{"formula": "La3PaO7", "sg": "Cmcm", "xc": "r2SCAN+rVV10", "computed band gap [eV]": 3.30}
{"formula": "Ca11Al14O32", "sg": "C2, no. 5", "case": "Cu in an interstitial position", "xc": "r²SCAN", "effective volume of one added copper atom [Å³]": 0.5, "total magnetic moment of the cell with one extra Cu atom relative to the pristine cell [μB]": 0.93}
{"formula": "Sr3CaHfO6 (21-31) surface", "sg": "R-3c, no. 167", "xc": "r²SCAN", "surface energy per unit area [J/m2]": 1.14}
{"formula": "SrLaMgSbO6", "sg": "P21", "case": "(110) surface", "xc": "r²SCAN", "remark": "may be polar", "surface energy per unit area [J/m2]": 1.51}
{"formula": "In2Ga3AlAs6 (100) surface", "sg": "P1, no. 1", "xc": "r2SCAN+rVV10", "surface energy per unit area [J/m2]": 0.77}
{"formula": "MgNi4O8 (0001) surface", "sg": "R-3m, no. 166", "xc": "HSE06, as a correction to r2SCAN+U+rVV10", "remark": "about 1.9 eV more on a face of like energy; a learned potential puts a cut that couldn't be used 0.11 J/m² lower", "ionisation energy calculated with HSE06 [eV]": 5.25, "depth of the HSE06 conduction band minimum below the vacuum level [eV]": 3.33}
{"formula": "TiO(NO3)2", "sg": "Fdd2, no. 43", "xc": "HSE", "computed band gap [eV]": 4.61}
{"formula": "K2Mo2O7 (001) surface", "sg": "P-1, no. 2", "xc": "GGA-PBEsol", "E_vac − E_VBM [eV]": 6.49}
{"formula": "Cu3Ta7O19", "sg": "P63/m", "case": "neutral O vacancy, O-rich", "xc": "r²SCAN", "energy of formation [eV]": 4.60}
{"formula": "Mg7Cd8SnSi16P32", "sg": "P2", "xc": "r²SCAN", "m*e along the lightest axis [mₑ]": 0.31, "largest principal value of the conduction-band effective mass tensor [mₑ]": 0.61, "interband spacing to the next-higher band at the electron band edge [eV]": 0.43, "smallest splitting between the lowest and next conduction bands near the conduction band minimum [eV]": 0.21, "magnitude of the exchange splitting of the conduction band edge [eV]": 0.00, "hole effective mass in the lightest direction [mₑ]": 0.39}
{"formula": "Mg3Rh2Cu2CdSb4", "sg": "Pm", "case": "(001) surface", "xc": "r2SCAN+rVV10", "surface energy per unit area [J/m2]": 1.18}
{"formula": "MgZrCu4", "sg": "F-43m, no. 216", "xc": "DFT-LDA", "computed band gap [eV]": 0.00}
{"formula": "Mg4HfO6", "sg": "C2, no. 5", "xc": "the study of doping limits (r2SCAN, against HSE06's band edges)", "VBM-referenced Fermi energy at the hole-doping limit [eV]": 2.16, "CBM energy minus n-type Fermi-level pinning energy [eV]": 1.23}
{"formula": "HfGe2", "sg": "Pmmn", "case": "(110) surface", "xc": "r²SCAN", "surface energy per unit area [J/m2]": 1.05}
{"formula": "BeGa2Si2O8", "sg": "I41/acd", "case": "(100) surface, another cut", "xc": "r²SCAN", "remark": "may be polar", "surface energy per unit area [J/m2]": 2.30}
{"formula": "BiTiRuO6", "sg": "P312", "case": "(2-1-12) surface", "xc": "r²SCAN", "surface energy per unit area [J/m2]": 0.82}
{"formula": "SrMg2Cl6", "sg": "P-31m, no. 162", "xc": "r²SCAN", "formation energy per atom [eV per atom]": -2.38}
{"formula": "MgHfGe3O9 (01-12) surface", "sg": "R-3, no. 148", "xc": "r²SCAN", "surface energy per unit area [J/m2]": 1.64}
{"formula": "PtBr2F2", "sg": "Cmmm, no. 65", "xc": "HSE", "computed band gap [eV]": 1.44}
{"formula": "ordered Sn0.25Ge0.75", "sg": "I-42d, no. 122", "xc": "HSE", "V/N [Å3/atom]": 25.7}
{"formula": "La4Mg7Ge6", "sg": "C2/m", "case": "(31-4) surface", "xc": "r²SCAN", "electron work function [eV]": 3.53}
{"formula": "TlDy15O23(O2)", "sg": "P1, no. 1", "case": "(113)-oriented surface", "xc": "r²SCAN", "surface energy per unit area [J/m2]": 1.05}
{"formula": "Ag2BeSiSe2S2", "sg": "C2", "xc": "r2SCAN+rVV10", "computed band gap [eV]": 2.17}
{"formula": "Zr", "sg": "Cmcm", "xc": "r2SCAN, harmonic", "minimum optical phonon frequency at q = 0 (r2SCAN, imaginary given as negative) [1/cm]": 51, "max. phonon frequency at q = 0 (r2SCAN, without NAC) [1/cm]": 162, "lowest phonon frequency at cell-doubling wave vectors from r2SCAN (negative values denote imaginary modes) [1/cm]": 29, "r2SCAN most negative phonon frequency (0 if no imaginary modes) [1/cm]": 0, "phonon cutoff frequency from r2SCAN [1/cm]": 203, "⟨ωph⟩ (r2SCAN) [1/cm]": 123}
{"formula": "Ti2TaC2As2", "sg": "P-3m1", "case": "(0001) surface", "xc": "r²SCAN", "surface energy per unit area [J/m2]": 0.13}
{"formula": "CaFe3Ti4O12", "sg": "Im-3", "xc": "HSE", "remark": "the magnetic order is undecided", "maximum atomic magnetic moment μ_max [μB]": 3.43, "saturation magnetization [T]": 0.00, "min(E_non-FM) − EFM [meV per magnetic atom]": 0.0, "measured": "ordered moment = 3.78 μB (for Fe, 1.5 K, neutron powder diffraction)"}
{"formula": "CaGe3", "sg": "R-3m, no. 166", "xc": "r2SCAN+rVV10", "calculated density [g/cm^3]": 4.63, "energy relative to the most stable decomposition products [meV atom⁻¹]": 29, "atomisation energy per atom [eV per atom]": 4.00, "density of states at the Fermi energy [per eV per atom]": 0.09}
{"formula": "HfAu3", "sg": "Pmmn, no. 59", "xc": "r²SCAN", "formation energy per atom [eV per atom]": -0.51}
{"formula": "Ce6SiO12", "sg": "R-3, no. 148", "xc": "GGA-PBEsol", "shear modulus [GPa]": 59, "Young's modulus [GPa]": 157}
{"formula": "ErHfN2", "sg": "Fd-3m, no. 227", "xc": "r²SCAN", "shear modulus [GPa]": 174, "Young's modulus [GPa]": 418}
{"formula": "BaHf6Ta2Sb4S24", "sg": "P-1", "xc": "r²SCAN", "compression modulus [GPa]": 23}
{"formula": "Li2Mg2SbAs", "sg": "I-42d, no. 122", "case": "H in an interstitial position", "xc": "r2SCAN+rVV10, against HSE06's band edges", "donor level below the CBM [eV]": 0.86, "acceptor level above the VBM [eV]": 0.87, "deepest defect level measured from the nearest band edge [eV]": 0.86, "formation energy of H_i⁺ at the VBM [eV]": 1.07}